First-principles data

compound; space group; system; theory; result; measured
ordered PtGe0.5Si0.5; Pmc2_1, no. 26; -; PBEsol; "unit cell dimension a 3.665 Å; b lattice parameter 6.006 Å; lattice parameter c 5.654 Å"; -
PtNiSi2; Pmc2_1, no. 26; -; r2SCAN+rVV10; mean density of states in a window of roughly ±0.4 eV centred on EF 0.250 states/eV per atom; -
InAs; -; -; PBE; cell volume per atom 29.6 Å³ per atom; volume = 27.79 Å³/atom (diffraction)
PtNi2; P2/m, no. 10; (001) facet, 18.8 Å thin film; MEAM (force field); specific surface energy 1.59 J/m2; -
SrH2; Fm-3m, no. 225; (111) facet, 16.9 Å thin film; HSE06@PBE; electron affinity χ 2.43 eV; -
CsBi2; Fd-3m, no. 227; lead-for-bismuth substitution (Pb_Bi), site fraction 1/16; PBEsol; mean density of states in a window of roughly ±0.4 eV centred on EF 0.471 states/eV per atom; -
CdZn2S3; P3m1; -; r2SCAN; "unit cell dimension a 3.912 Å; lattice parameter c 9.708 Å"; -
ordered Si0.375Ge0.625; P-43m, no. 215; nitrogen-for-germanium substitution (N_Ge) (next to 4 Ge), site fraction 1/20; PBE; "unit cell dimension a 5.585 Å; average distance from the dopant site to its 4 nearest neighbors 2.133 Å; ΔV/V (per-atom volumes) -3.286 %"; -
Ni2MnGa; I4/mmm; (100) surface, 7.6 Å film; PBE; magnetization M 1.07 Bohr magnetons per atom; -
B4As3N; P-43m, no. 215; -; LDA; "polycrystalline shear modulus in the Voigt-Reuss-Hill approximation 158.5 GPa; Young's modulus (Voigt–Reuss–Hill average) 364.9 GPa; mixing enthalpy with respect to F-43m BAs and F-43m BN 440.8 meV per atom; Voigt-Reuss-Hill Poisson ratio ν_VRH 0.151; empirically estimated Vickers hardness 23.93 GPa; longitudinal wave velocity of the polycrystalline aggregate 8.545 km s⁻¹"; -
SrCu3Sn4O12; Im-3; Fe substituting for Cu, 1 in 6; PBE; "unit cell dimension a 7.819 Å; average distance from the dopant site to its 4 nearest neighbors 2.031 Å; ΔV/V (per-atom volumes) 0.660 %"; -
ordered In0.25Al0.75P; P3m1, no. 156; (11-20) facet, 9.9 Å thin film; PBE; electron affinity χ 3.91 eV; -